First-principles data

compound; space group; case; theory; remark; volume [Å^3/atom]; measured
barium carbonate (BaCO₃); C2/m, monoclinic; -; DFT (PBE); -; 16.7; BaCO3 (Pnma): volume = 15.23 Å³/atom (diffraction)
HfTi₄Se₁₀; P3̄m1, trigonal; (0001)-plane biaxial strain: +0.8%; PBE+D3(BJ); -; 21.4; -
TaNb₃S₈; Cmmm, orthorhombic; -; DFT (PBEsol); -; 19.8; -
antifluorite dimagnesium plumbide; -; 1.5 GPa; r2SCAN+SOC; -; 25.5; Mg2Pb (Fm-3m) at ambient pressure: volume = 26.38 Å³/atom (293 K, diffraction)
GeSi3O8; P3; -; PET-OMat-S (machine-learned potential); -; 16.6; -
CuSnO₂; P4mm, tetragonal; -; PBE+D3(BJ); -; 15.1; -
Zr₂Br₃Cl₅; P1, triclinic; (001)-plane biaxial strain: -1%; DFT-LDA; -; 26.7; -
Sc₂InGaO₆; P1, triclinic; P1 ordering, 50% unlike pairs; DFT (PBE); -; 12.4; -
Sc₃In₂AlN₆; C2/m, monoclinic; -; PET-MAD-S 1.6 (machine-learned potential); -; 11.2; -
TiNbRu₄PtAl₃; Amm2, orthorhombic; -; DFT (PBEsol); -; 14.1; -
anatase hafnium(IV) oxide; -; -; MACE-MPA-0+D3(BJ) (machine-learned potential); -; 14.1; HfO2 (P21/c): volume = 11.53 Å³/atom (diffraction)
NbRu₂IrO₈; Imm2, orthorhombic; 10 GPa; r2SCAN meta-GGA; -; 10.5; -
CdSnO₂; P4mm, tetragonal; -; rev-vdW-DF2; -; 17.4; -
TlCu₄S₃; P4/mmm, tetragonal; -; r2SCAN meta-GGA; -; 17.5; -
Ce₂Ru₃Pt₃B₄; P6/mmm, hexagonal; uniaxial strain ∥ [0001]: +0.75%; PET-OMat-S (machine-learned potential); -; 13.9; -
chalcopyrite CuInSe2; I-42d; -; SevenNet-l3i5 (machine-learned potential); -; 25.4; volume = 24.26 Å³/atom (diffraction)
RuIrSi₄; P4/mmm, tetragonal; -; PET-OMat-S (machine-learned potential); doubtful: it relaxed to a cell whose proportions differ from the given one's by over 8%; 15.6; -
strontium gallium sulfide (SrGa₂S₄); Cccm, orthorhombic; -; DFT (PBEsol); -; 23.2; -
TaSbO5; P1; P1 order with 67% unlike pairs; SevenNet-l3i5 (machine-learned potential); -; 14.1; -
Mg₃S₂Se; P3m1, trigonal; -; MACE-MPA-0 (machine-learned potential); -; 24.6; -
CaTiMoO₆; P312, trigonal; uniaxial strain ∥ [0001]: -2%; DFT (PBE); -; 12.9; -
Sr₂IrVO₆; I4/m, tetragonal; (110)-plane biaxial strain: +1%; PET-OMAD-S+D3(BJ) (machine-learned potential); -; 11.5; -
rock-salt zirconium(III) nitride; Fm3̄m, cubic; -; PBE+SOC; -; 12.2; volume = 11.99 Å³/atom (diffraction)
barium iron tantalate (Ba₂FeTaO₆); Fm3̄m, cubic; -; PET-OMat-S (machine-learned potential); -; 13.8; -